Calculated properties

| Crystal | Space group | Case | Method | Remark | Result | expt. |
|---|---|---|---|---|---|---|
| Y4SiSeS2 | P2/m, #10 | - | HSE06 | - | average DOS within approximately ±0.2 eV of the Fermi level 0.277 states/eV per atom | - |
| rock-salt magnesium selenide | - | - | rVV10 | - | highest Gamma-point phonon wavenumber of the calculated cell 311.3 1/cm | - |
| In2SnS | I-42d, #122 | - | PBEsol+D3 | - | E_form -0.2 eV atom⁻¹ | - |
| AgNi2Co3 | P4/mmm, #123 | - | EAM (force field) | doubtful: it relaxed to a cell whose proportions differ from the given one's by over 8% | arithmetic mean of the Voigt and Reuss shear moduli 53.59 GPa; modulus of elasticity (Hill average) 144.0 GPa; C11 237.3 GPa; C12 86.12 GPa; C13 139.3 GPa; C33 174.0 GPa | - |
| dicobalt carbide | Pnnm, #58 | +1.2% uniaxial strain along [100] | MACE-MPA-0 (machine-learned potential) | - | lowest ω_opt(Γ) (< 0 if imaginary) 87.31 1/cm | - |
| BaIn2O4 | I41/amd, #141 | - | r²SCAN+D3(BJ)-ATM | - | static dielectric constant ε_0 11 | - |
| GeGaSbSe | P3m1 | - | HSE06+D3(BJ) | - | calculated smallest valence-to-conduction band gap at the same k-point 0.488 eV | - |
| KNa2Au3P2 | R-3m, #166 | +1.5% shear strain between [1-100] and [0001] | r²SCAN | - | strain energy per atom 0.279 meV per atom; shearing stress 0.256 GPa | - |
| SrRuCoAs2 | I-4m2 | - | HSE06 | - | average DOS within approximately ±0.2 eV of the Fermi level 0.278 states/eV per atom; arithmetic mean of the Voigt and Reuss shear moduli 48.40 GPa; modulus of elasticity (Hill average) 122.6 GPa; C11 198.7 GPa; C12 59.43 GPa; C13 56.60 GPa | - |
| TaNbSi2P2 | P4mm | - | PBEsol | - | bulk modulus K 187 GPa | - |
| LaCoP | I41md, #109 | - | PBEsol | - | bulk modulus K 124 GPa | - |
| B19 TiAu | Pmma, #51 | -2% biaxial strain in the (100) plane | AM05+SOC | - | average DOS within approximately ±0.2 eV of the Fermi level 1.118 states/eV per atom; maximum local spin moment 0.370 Bohr magnetons; maximum absolute local orbital moment 0.004 Bohr magnetons | TiAu (Pmma): ordered moment = 0.15 μB (for Ti, at 2 K, by neutron diffraction, on a polycrystal) |
| Al2Ga2S5Se | C2, #5 | - | SevenNet-l3i5 (machine-learned potential) | - | volume per atom 19 Å³/atom | - |
| Mg4ZnCdAs4 | Cm, #8 | - | PBEsol0 | - | calculated smallest valence-to-conduction band gap at the same k-point 1.732 eV | - |
| D022 VNi3 | I4/mmm | +1.5% biaxial strain in the (001) plane | HSEsol | - | calculated E_g 0.0 eV | - |
| Mg8Cu2AlZn | P422, #89 | - | HSE06 | - | volume per atom 19 Å³/atom | - |
| SrCaSc4O8 | F-43m, #216 | - | rigid-ion Morse (force field) | - | volume per atom 14 Å³/atom | - |
| Ti2NbNi | P4/mmm | - | vdW-DF-cx | - | E_form -0.2 eV atom⁻¹ | - |
| double antiperovskite Na6OSI2 | - | - | PBEsol | - | static dielectric constant ε_0 11 | - |
| Rb2AuF | R-3m, #166 | - | PBEsol | - | volume per atom 29 Å³/atom | - |
| ZnSiSb2 | I-42d | - | LDA | - | volume per atom 27 Å³/atom | - |
| Zr2TiCu | P4/mmm | - | HSE06 | without LO-TO splitting | highest-frequency Γ mode without LO–TO splitting 244 1/cm | - |
| MgCd2S3 | Immm, #71 | - | r²SCAN+rVV10 | - | volume per atom 19 Å³/atom | - |
| SrRh2Sb2 | P3221, #154 | - | PBEsol | - | lowest ω_opt(Γ) (< 0 if imaginary) 41.02 1/cm | - |
| Ni2CuSn | I4/mmm | - | r²SCAN | - | volume per atom 13 Å³/atom | Ni2CuSn (Fm-3m): volume = 13.05 Å³/atom (diffraction) |
| lithium barium orthosilicate | I-42m, #121 | - | SevenNet-l3i5 (machine-learned potential) | - | volume per atom 13 Å³/atom | Li2BaSiO4 (P63cm): volume = 12.55 Å³/atom (298 K, diffraction) |
| ordered Si0.4Ge0.6 | R3m, #160 | - | HSE06 | - | E_form 0.0 eV atom⁻¹ | - |
| LiIrGa2 | Fm-3m, #225 | - | AM05 | - | volume per atom 14 Å³/atom | volume = 13.53 Å³/atom (diffraction) |
| Co4AlIn2Ge | Pmmm, #47 | - | r²SCAN+rVV10 | - | calculated E_g 0.0 eV | - |
| Rb5NaH6 | P-62m, #189 | - | optB88-vdW | - | hole eff. mass (directional harmonic avg.) 1.740 m_e; alloy formation enthalpy from the P63/mmc parent compounds NaH and RbH 22.38 meV per atom | - |
| SrPtGeSi2 | Fmm2, #42 | - | PBEsol | - | average DOS within approximately ±0.4 eV of the Fermi level 0.300 states/eV per atom; highest Gamma-point phonon wavenumber of the calculated cell 409.3 1/cm | - |
| zinc oxide | - | - | Tersoff (force field) | without LO-TO splitting | highest-frequency Γ mode without LO–TO splitting 662 1/cm | highest zone-centre phonon = 552 cm⁻¹ (the silent B1 mode, at 10 K, by inelastic neutron scattering, on a single crystal) |